Simulation summary

* CsO3Cl (R3m, rhombohedral): r2SCAN+D4 volume 19.2 Å³ per atom [experiment: volume = 19.67 Å³/atom (298 K, diffraction)]
* ScGaN2 (P4/mmm), -2.4% uniaxial strain along [100], other dimensions held: HSE06 calculated smallest direct gap 1.498 eV
* α-AlF3 (R-3c): SevenNet-l3i5 (machine-learned potential) volume 11.5 Å³ per atom [experiment: volume = 10.90 Å³/atom (diffraction)]
* Ge3Sn (P-4m2), +2% biaxial strain in the (100) plane: PBEsol calculated band gap 0.00 eV
* ThIr (Cmcm, orthorhombic): r²SCAN bulk modulus 140 GPa
* SnSiGe2O8 (P2/m): PBEsol+D3(BJ) calculated smallest direct gap 1.387 eV
* NdAuAl4Ge2 (R-3m, rhombohedral), (10-10) biaxial strain, ε = -1%: PBE spin polarisation near the Fermi level 69.04 %, largest spin moment on one atom 3.337 μB, energy relative to the unstrained cell 1.862 meV/atom, mean in-plane stress, positive in tension -1.485 GPa
* natroxalate (NaCO2), +0.5% [010] uniaxial strain: PBEsol lowest optical phonon at the zone centre (negative if imaginary) 56.33 cm⁻¹, mean electronic relative permittivity 2.358, long-wavelength refractive index (mean over directions) 1.536 [experiment: unstrained NaCO2 (P21/c): refractive index = 1.592 (at 589 nm, greatest principal value)]
* Na5Pb2O6 (P-31m, trigonal): PBE calculated band gap 0.00 eV
* wurtzite cadmium sulfide (P63mc, hexagonal), (0001) biaxial strain, ε = -0.8%: SevenNet-0 (machine-learned potential) energy relative to the unstrained cell 0.862 meV/atom, mean in-plane stress, positive in tension -0.666 GPa
* AsSbSe2Te, 2D slab: r²SCAN calculated band gap 0.87 eV
* lithium scandate (LiScO2) (P41212, tetragonal): HSE06 calculated smallest direct gap 5.908 eV